## Be (P63/mmc, hexagonal), pressurized to 4.5 GPa
DFT (PBEsol) results
cell volume per atom: 7.6 Å^3/atom
lab value: Be (P63/mmc) at ambient pressure: volume = 8.11 Å³/atom (diffraction)

## NiRb2F6 (Fm-3m, cubic)
DFT (PBEsol) results
cell volume per atom: 16.5 Å^3/atom
lab value: volume = 16.83 Å³/atom (diffraction)

## bcc V
PET-OMAD-S (machine-learned potential) results
cell volume per atom: 12.9 Å^3/atom
lab value: volume = 13.88 Å³/atom (diffraction)

## AgNb3 (Pm-3m, cubic)
WC results
cell volume per atom: 17.5 Å^3/atom

## β-Li3Sb, pressurized to 4.5 GPa
PET-OMAD-S (machine-learned potential) results
cell volume per atom: 15.3 Å^3/atom
lab value: Li3Sb (Fm-3m) at ambient pressure: volume = 17.75 Å³/atom (diffraction)

## D022 TiAl3 (I4/mmm), at 1.5 GPa
DFT (PBEsol) results
cell volume per atom: 15.4 Å^3/atom

## ZnMg3O4 (Pm-3m, cubic)
DFT (PBE) results
cell volume per atom: 9.8 Å^3/atom

## Ti3Ru2 (I4/mmm, tetragonal)
DFT (PBE) results
cell volume per atom: 15.0 Å^3/atom

## AlH3 (R-3c, rhombohedral), pressurized to 1.5 GPa
DFT (PBE) results
cell volume per atom: 8.3 Å^3/atom
lab value: AlH3 (Pnnm) at ambient pressure: volume = 9.52 Å³/atom (293 K, diffraction)

## Ca2TeSe (P4/mmm, tetragonal)
DFT (PBEsol) results
cell volume per atom: 28.3 Å^3/atom

## L12 Ni3Ge (Pm-3m, cubic), pressurized to 4 GPa
DFT (PBE) results
cell volume per atom: 11.3 Å^3/atom

## full-Heusler Ga2IrLi, pressurized to 9 GPa
DFT-LDA results
cell volume per atom: 12.5 Å^3/atom
lab value: Ga2IrLi (Fm-3m) at ambient pressure: volume = 13.53 Å³/atom (diffraction)

## LaSF (P4/nmm, tetragonal), +3% biaxial strain parallel to (001)
DFT-LDA results
cell volume per atom: 18.6 Å^3/atom
lab value: unstrained LaSF (P4/nmm): volume = 18.96 Å³/atom (diffraction)

## WVC (I-4m2, tetragonal)
DFT (PBEsol) results
cell volume per atom: 11.6 Å^3/atom

## β-tin Si (I41/amd)
RPBE results
cell volume per atom: 15.5 Å^3/atom
lab value: Si (Fd-3m): volume = 20.02 Å³/atom (300 K, diffraction)

## wurtzite SiGe
rSCAN results
cell volume per atom: 21.4 Å^3/atom